Simulation summary

## In₂Ga₃P₄As(100) surface (space group Imm2), 4.0 Å slab
hybrid DFT (HSE06) results
conduction band minimum below the vacuum level: 3.52 eV

## KHO(010) surface (space group P2₁/c), 7.9 Å slab
HSEsol results
conduction band minimum below the vacuum level: 0.77 eV

## oxovanadium(V) phosphate (space group P4/nmm), nanosheet, 2 monolayers
DFT (r2SCAN) results
conduction band minimum below the vacuum level: 6.07 eV

## K₂PbSeTe(010) surface (space group P2₁/m), 6.8 Å slab
TASK results
conduction band minimum below the vacuum level: 0.88 eV

## MgCdZn₃Te₅(11-20) surface (space group R3m), 8.8 Å slab
HSE12s results
conduction band minimum below the vacuum level: 3.22 eV

## SnGe₅(010) surface (space group P2₁/m), 8.2-Å-thick slab passivated with hydrogen
DFT (LDA) results
conduction band minimum below the vacuum level: 3.80 eV

## Sb₂AsSe₂ (space group C2/m), nanosheet, layer count 1
r²SCAN+D3(BJ) results
conduction band minimum below the vacuum level: 3.56 eV

## bismuth selenide iodide(010) surface (space group Pnma), 8.5 Å slab
DFT-PBEsol results
conduction band minimum below the vacuum level: 4.16 eV
experiment: BiSeI (Pnma): electron affinity 4.1 eV (film, UPS ionisation energy minus the measured optical gap)

## In₃GaSe₄ (space group Cm), nanosheet, 2 monolayers
DFT (LDA) results
remark: doubtful
conduction band minimum below the vacuum level: 4.79 eV

## titanium orthosilicate(001) surface (space group P2₁/c), 9.5 Å slab
DFT-PBEsol results
conduction band minimum below the vacuum level: 4.35 eV

## BaSr₂Sc₂O₆(101) surface (space group I4/mmm), 8.0 Å slab
SCAN+rVV10 results
conduction band minimum below the vacuum level: 1.46 eV

## CsMgBi(100) surface (space group P4/nmm), 10.0 Å slab
DFT-PBEsol results
conduction band minimum below the vacuum level: 2.58 eV

## GeHfO₃(11-20) surface (space group R3m), 5.8 Å slab
EV93 results
conduction band minimum below the vacuum level: 2.42 eV

## Sr₂CdSb₂(110) surface (space group Cmc2₁), 9.1 Å slab
MS0 results
conduction band minimum below the vacuum level: 2.17 eV

## HfSnGe2O8 (space group Cmmm), (010) surface, 9.9 Å film
vdW-DF3-opt2 results
conduction band minimum below the vacuum level: 5.74 eV

## KHBr₂(100) surface (space group I4/mcm), 14.5 Å slab
DFT (LDA) results
conduction band minimum below the vacuum level: 2.75 eV

## Ta₃TeI₇ (space group P6₃mc), nanosheet, 2 monolayers
r²SCAN+D3(BJ) results
remark: doubtful
conduction band minimum below the vacuum level: 5.20 eV

## KNaNbOF5 (space group P4/nmm), (100) surface, 11.9 Å film
DFT (r2SCAN) results
conduction band minimum below the vacuum level: 3.70 eV

## GaAlS₃ (space group Cmc2₁), nanosheet, 2 monolayers
DFT (LDA) results
conduction band minimum below the vacuum level: 4.15 eV

## CuAsF₅ (space group C2/c), nanosheet, 2 monolayers
HSE06+D3 results
remark: not the ground state
conduction band minimum below the vacuum level: 5.77 eV

## silicon monophosphide (space group R3m), nanosheet, layer count 1
HSE12 results
conduction band minimum below the vacuum level: 4.18 eV

## Cs2MgSnTe4 (space group I-42m), (100) surface, 13.6 Å film
DFT-PBEsol results
conduction band minimum below the vacuum level: 3.97 eV

## LaTlSSe (space group R3m), (11-20) surface, 4.3 Å film
N12-SX results
conduction band minimum below the vacuum level: 1.95 eV

## PdSeI2 (space group P-1), (100) surface, 12.3 Å film
hybrid DFT (HSE06) results
conduction band minimum below the vacuum level: 5.16 eV

## Rb₂OsO₄(101) surface (space group I-42m), 5.1 Å slab
hybrid DFT (HSE06) results
conduction band minimum below the vacuum level: 1.77 eV

## Li₄SrAs₂(11-20) surface (space group R-3m), 4.4 Å slab
DFT (r2SCAN) results
conduction band minimum below the vacuum level: 2.09 eV

## Ba₂CaS₃(100) surface (space group Immm), 8.6 Å slab
DFT (LDA) results
conduction band minimum below the vacuum level: 2.17 eV

## KLiCu2Br4 (space group I222), (001) surface, 12.5 Å film
PBEsol+D3(BJ) results
conduction band minimum below the vacuum level: 3.21 eV

## titanium(II) chloride (space group Fmm2), nanosheet, layer count 1
MS1 results
conduction band minimum below the vacuum level: 3.14 eV

## ScMoO₄F(110) surface (space group C2/m), 10.5 Å slab
hybrid DFT (HSE06) results
conduction band minimum below the vacuum level: 4.58 eV

## YWN3 (space group Pmc21), (010) surface, 5.9 Å film
TASK results
conduction band minimum below the vacuum level: 2.99 eV

## K2CdGeSe4, (100) film, about 8 Å thick (on the ordered crystal's own axes)
DFT (LDA) results
conduction band minimum below the vacuum level: 4.18 eV